First-principles data

Within PET-OMat-S (machine-learned potential), Co3Ag intermetallic [#187] (remark: without LO-TO splitting) is found to have a maximum zone-center phonon frequency (no LO-TO splitting) of 278 cm-1.
anatase hafnium oxide [#141] was studied in PBE (remark: without LO-TO splitting), where its maximum zone-center phonon frequency (no LO-TO splitting) equals 639 cm-1. In the lab, HfO2 (P21/c) shows a highest zone-centre phonon of 773 cm⁻¹ (Raman scattering).